Computed values

crystal	symmetry	case	method	remark	result	measured
Cs2YbCl4	I4/mmm	-	PBEsol	-	unit-cell edge length c 17.00 Å; ρ 4.089 g/cc; average nearest-neighbor distance 2.862 Å	-
LaAgZn2	R3m	-	r2SCAN	doubtful: two programs disagree under PBEsol	unit-cell edge length c 15.40 Å	-
Re2STe3	P-3m1	-	r2SCAN+rVV10	doubtful: two programs disagree under rVV10	unit-cell edge length c 26.39 Å	-
ilmenite-type LiNbO$_{3}$	R-3	-1% (11-20) biaxial strain	HSE06	-	unit-cell edge length c 14.15 Å; ρ 4.468 g/cc; average nearest-neighbor distance 1.922 Å; minimum first-shell coordination distance d$_{min}$ of O 1.871 Å; maximum first-shell O–neighbour separation r$_{max}$ 2.275 Å; out-of-plane strain normal to (11-20) 0.600 %	unstrained LiNbO3 (R-3): a = 5.212, c = 14.356 Å (powder, Powder X-ray Rietveld refinement); unstrained LiNbO3 (R3c): density 4.64 g/cm³ (298 K)